Computed values

| crystal | symmetry | system | theory | remark | result | lab value |
|---|---|---|---|---|---|---|
| In2GaAlN4 | P3m1 | - | SevenNet-0 (machine-learned potential) | - | formation energy from the elements -0.4 eV/atom | - |
| zinc blende gallium nitride | F4̄3m | - | GFN1-xTB (tight binding) | - | V/N 13 Å^3/atom | GaN (P63mc): volume 11.52 Å³/atom (diffraction) |
| TaSi₅Ge₆ | P4̄m2 | - | GFN1-xTB (tight binding) | - | V/N 23 Å^3/atom | - |
| MnO | R-3m | +1% uniaxial strain along [11-20] | PBEsol | - | orientationally averaged effective hole mass (harmonic average) 0.699 m0; largest atomic spin magnetic moment 4.263 μ_B; E_strained − E_unstrained 0.467 meV per atom; σ (uniaxial, tension positive) 1.558 GPa | unstrained MnO (NaCl type, rhombohedrally distorted, R-3m): ordered moment 4.7 μB (for Mn) |
| TiSi₅N₈ | R3̄m | - | GFN1-xTB (tight binding) | - | compression modulus 238 GPa | - |
| HfSSe | P3m1 | - | optB88-vdW | - | stiffness matrix element C33 39.43 GPa; stiffness matrix element C44 10.45 GPa | - |
| CdCuO₂ | P3m1 | - | LDA | - | mean density of states in a window of roughly ±0.2 eV centred on E_F 0.733 states/eV per atom; largest atomic spin magnetic moment 0.002 μ_B | - |
| PZT 50/50 | Pmm2 | Pmm2 starting configuration | r2SCAN | doubtful | orientationally averaged effective hole mass (harmonic average) 0.560 m0 | - |
| barium oxide | P4/nmm | - | PBE+D3(BJ) | - | orientationally averaged effective hole mass (harmonic average) 1.740 m0 | - |
| ZrHfO₄ | Cmmm | - | PBEsol | - | formation energy from the elements -3.6 eV/atom | - |
| Ge3Si3N8 | P3 | - | PBEsol | doubtful | orientationally averaged effective hole mass (harmonic average) 1.397 m0 | - |
| zinc blende boron phosphide | - | - | PBE+D3(BJ) | - | V/N 11 Å^3/atom | volume 11.68 Å³/atom (diffraction) |
| Cu₆PtNi | P4/mmm | - | vdW-DF-cx | - | formation energy from the elements 0.0 eV/atom | - |
| NbMo₂CrN₄ | P2/m | uniaxial strain ∥ [100]: +2.25% | PBEsol | - | magnetic moment per atom 0.1 μB/atom | - |
| MgY2Te4 | P-6m2 | - | LDA | - | orientationally averaged effective hole mass (harmonic average) 0.642 m0 | - |
| ZrV3C4 | R-3m | - | PBEsol | - | computed electronic band gap 0.0 eV | - |
| SnWO5 | Cc | -3% uniaxial strain along [010], other dimensions held | TPSS | doubtful | orientationally averaged effective hole mass (harmonic average) 7.229 m0 | - |
| Ba₂ZrSnO₆ | P4/mmm | P = 8 GPa, relaxed from Amm2 | PBE | doubtful: it includes the strain energy of another functional's geometry | ΔH relative to P4/mmm -0.010 meV per atom | - |
| Pb₂SnTiO₆ | Pmm2 | +1.6% equibiaxial strain in (001) | LDA | - | CBM effective mass 0.71 m0 | - |
| SnPO₃ | C2/m | - | optB88-vdW | - | computed electronic band gap 1.8 eV | - |
| In₄GaAlSb₆ | Cm | uniaxial strain ∥ [100]: +3% | PET-OMat-S+D3(BJ) (machine-learned potential) | - | V/N 33 Å^3/atom | - |
| GeV7C7Sn | P3m1 | - | PBE | - | V/N 13 Å^3/atom | - |
| Ag2BC2 | I4/mmm | - | PBE | - | crystal density 6.322 g/cc; nearest-neighbor distance averaged over all atoms 1.777 Å; cell parameter a 3.128 Å; c-axis lattice parameter 13.46 Å; average Ag-site bond length (5 nearest neighbors) 2.392 Å | - |
| NaSb | F4̄3m | - | PBE+D3(BJ) | - | computed electronic band gap 0.0 eV | NaSb (monoclinic, P21/c): band gap 0.8 eV (approximate) |